Simulation summary

When a sheet of MoS2 is calculated with PBE, the calculated band gap is 0.00 eV.
We ran r2SCAN on BaAgTeF [P4/nmm, #129] (remark: doubtful: it includes the strain energy of another functional's geometry) and found that its formation energy is -2.14 eV/atom.
When ordered W₀.₅Mo₀.₅Se₃ [Cmmm, #65] is calculated with PBE, the volume is 32.8 Å³/atom.
When ordered Sr₀.₅Ca₀.₅Cd₂Bi₂ [P2/m, #10] (+3% (001) biaxial strain) is calculated with r2SCAN (remark: doubtful: the average over energy may be far from the value at the Fermi level itself, and can even change the other way), the density of states within about 0.2 eV of the Fermi level is 0.026 states/eV per atom.
We ran PBE+U on ordered Zr₀.₅Ti₀.₅O₂ [P4̄m2, #115] and found that its calculated smallest direct gap is 2.867 eV. In experiments on Zr0.5Ti0.5O2 (alloy, Pbcn), the band gap is 3.65 eV (diffuse reflectance at room temperature).
When a two-dimensional (2D) nanosheet of GeSc₂S₂Te₂ (under an in-plane biaxial strain of +2%) is calculated with PBEsol, the mean distance to the nearest neighbour is 2.662 Å, the height between the outermost atoms is 9.729 Å, the shortest distance from Te to its first shell of neighbours is 2.719 Å and the longest distance from Te to its first shell of neighbours is 3.182 Å.
When B3 TiC is calculated with RPBE, the volume is 13.5 Å³/atom. Experiment gives TiC (Fm-3m) a volume of 10.13 Å³/atom (diffraction).
We ran GLLB-SC on a two-dimensional (2D) nanosheet of CdI₂ (under an in-plane biaxial strain of -2%) and found that its mean electron effective mass is 0.47 m_e.